Calculations on Ti₃HfN₄ [Cmmm] with PBEsol + SOC yield a highest phonon energy ħω_max of 78 meV.

With r²SCAN+rVV10, we obtain for PtS₂ [R3̄m] (temp. 300 K) a lattice contribution to the thermal conductivity parallel to a of 160 W m⁻¹ K⁻¹, a b-axis lattice thermal conductivity of 160 W m⁻¹ K⁻¹ and a lattice thermal conductivity along the c axis of 2.9 W m⁻¹ K⁻¹. As measured, PtS2 (P-3m1) has a thermal conductivity of 85.6 W/(m K) (film, 4 nm, in the basal plane, 295 K, optothermal Raman).

Calculations on MnTl₂Br₄Cl₂ [I4/mmm] with r²SCAN+U+rVV10 (remark: has imaginary modes) yield a phonon ω_min (imaginary modes negative) of -13 cm^-1.

Calculations on conduction electrons in BiYCa₂O₆ [R3] with r²SCAN + SOC yield a Seebeck coefficient (1e+18 cm⁻³ doping, 300 K) of -464 μV K⁻¹, a Seebeck coefficient (1e+19 cm⁻³ doping, 300 K) of -272 μV K⁻¹, a Seebeck coefficient (1e+20 cm⁻³ doping, 300 K) of -137 μV K⁻¹ and a Seebeck coefficient (1e+21 cm⁻³ doping, 300 K) of -70 μV K⁻¹.